Computed values

1. trigonal RbGaMo2O8 (P-3, #147): r²SCAN volume per atom 16.7 Å³ per atom
2. η-AuSn4 (Ccce, #68): GGA-PBE volume per atom 26.4 Å³ per atom [experiment: AuSn4 (Aea2): volume = 24.84 Å³/atom (diffraction)]